We ran PBE0@PBE on a (100) slab of Cs2S3 in Cmc21 (11.4-Å-thick slab) and found that its theoretical lowest direct bandgap is 3.296 eV.
When a (11-20) slab of In5NP2As2 in R3m (4.2-Å-thick slab) is calculated with DFT-PBE, the conduction band minimum below the vacuum level is 3.82 eV.
Experimentally, SnSe2 (P-3m1) has an electron affinity of 5.18 eV (n-type). When a sheet of 1T-SnSe2 in P-3m1 (5 layers thick) is calculated with HSEsol, the conduction band minimum below the vacuum level is 5.30 eV.
When substitutional copper on the iridium site in C15 YIr2 in Fd-3m (substituted fraction x = 1/16) is calculated with DFT-r2SCAN, the substitution energy E_sub is 0.62 eV.
We ran DFT-r2SCAN on a (11-20) slab of RbO3Br in R3m (9.2-Å-thick slab) and found that its ionisation energy is 6.93 eV.
When a (11-20) slab of alpha-LiAlO2 in R-3m (7.0-Å-thick slab) is calculated with DFT-PBEsol, the ionisation energy is 5.68 eV.
We ran DFT-PBE on a (100) slab of ordered TiSi0.5Ge0.5 in C2/m (4.4-Å-thick slab) and found that its surface formation energy is 0.93 J m-2.
When Mo0.5W0.5Se2 (monolayer, P63/mmc) is measured, the optical gap is 1.57 eV (monolayer, 300 K, photoluminescence). We ran DFT (LDA) on WMoSe4 in P-3m1 and found that its theoretical largest eigenvalue gap in the neighborhood of the Fermi level is 0.790 eV and its theoretical electronic gap between occupied and empty levels is 0.790 eV.
Experiment gives SnS2 (P-3m1) an electron affinity of 4.2 eV. When a sheet of 1T-SnS2 (1L nanosheet) is calculated with PBE+D3, the conduction band minimum below the vacuum level is 5.19 eV.
When a (010) slab of Ge5Si in Imm2 (H-capped slab of thickness 18.1 Å) is calculated with HSE06@PBE, the ionisation energy is 4.66 eV.
We ran RPBE on a (010) slab of ordered Ta0.25Nb0.75Ru in Cmmm (6.0-Å-thick slab) and found that its theoretical energy gap is 0.00 eV.
When a (11-20) slab of LaYO3 in P-3m1 (5.7-Å-thick slab) is calculated with HSE06@PBE, the ionisation energy is 5.02 eV.
We ran TPSS on TiMo3CN3 in P3m1 and found that its mean density of states in a window of roughly ±0.4 eV centred on E_F is 0.447 states/eV per atom.
When a (010) slab of gamma-TeO2 in P212121 (5.1-Å-thick slab) is calculated with MACE-MPA-0 (machine-learned potential), the surface formation energy is 0.35 J m-2.
When a (010) slab of VWGe2Si2 in Cmmm (16.1-Å-thick slab) is calculated with DFT-PBEsol (remark: doubtful: it includes the strain energy of another functional's geometry), the surface formation energy is 1.99 J m-2.
We ran DFT-r2SCAN on a (001) slab of MnP-type PdGe in Pnma (6.2-Å-thick slab) and found that its work function φ is 4.43 eV.
We ran MACE-MPA-0 (machine-learned potential) on substitutional magnesium on the titanium site in ScTi3N4 in Pm-3m (substituted fraction x = 1/12) and found that its substitution energy E_sub is 1.39 eV.
When Ti3CN2 in Cmmm is calculated with DFT-PBEsol (remark: without LO-TO splitting), the highest optical phonon frequency at Γ is 650 cm⁻¹.
When a (110) slab of L10 FeNi (7.0-Å-thick slab) is calculated with PW91 (remark: doubtful: it includes the strain energy of another functional's geometry), the surface formation energy is 2.36 J m-2.
When a (11-20) slab of Al3As2Sb in P3m1 (10.3-Å-thick slab) is calculated with SCAN, the theoretical energy gap is 0.73 eV.
We ran DFT-r2SCAN on a (11-20) slab of HfWC in P3m1 (7.7-Å-thick slab) and found that its avg. NN distance r_NN is 2.108 angstrom, its film thickness t from the outermost nuclear positions is 6.322 angstrom and its minimum nearest-neighbour distance is 2.002 angstrom.
We ran DFT-PBEsol on a (11-20) slab of InBNSb in R3m (9.0-Å-thick slab) and found that its surface formation energy is 0.58 J m-2.
When Ti3CoNi2GeSi2 in Pm is calculated with MACE-MPA-0 (machine-learned potential), the cell volume per atom is 13.4 Å3/atom.
We ran DFT-PBEsol on a (010) film of ScIn2AlN4 (thickness ≈ 8 Å, indices referred to the ordered cell, As substituted for the outermost N) and found that its conduction band minimum below the vacuum level is 4.47 eV.
We ran MACE-MPA-0 (machine-learned potential) on a (010) slab of α-PbF2 in Pnma (7.7-Å-thick slab) and found that its surface formation energy is 0.23 J m-2.
When K3AuSi4 in Pmmn is calculated with DFT-PBEsol, the formation enthalpy is -0.16 eV per atom.
We ran DFT-PBE on a (11-20) slab of PbSnTe2 in R-3m (6.8-Å-thick slab) and found that its work function φ is 4.41 eV.
When Ca6SnPbO2 in Fm-3m is calculated with MACE-MPA-0 (machine-learned potential), the transverse acoustic velocity v_T in polycrystalline form is 3.126 km s⁻¹ and the Debye temperature (elastic) is 359.6 K.
We ran DFT (LDA) on WMoS2Te2 in Cm and found that its orientationally averaged effective hole mass (harmonic average) is 1.358 m₀.
When a neutral Bi vacancy in tetragonal BiOBr in P4/nmm (24-atom cell) is calculated with r²SCAN+D3(BJ), the average outward displacement of the defect's nearest neighbors is 0.244 angstrom and the largest displacement magnitude among host-lattice atoms is 0.246 angstrom.
When the (100) surface of HfO2 in P42/nmc (3.6 Å film) is calculated with DFT-PBE, the surface formation energy is 0.86 J m-2.
We ran DFT (LDA) on a sheet of rhombohedral Bi2Te3 (1L nanosheet) and found that its m_e* is 0.09 m₀.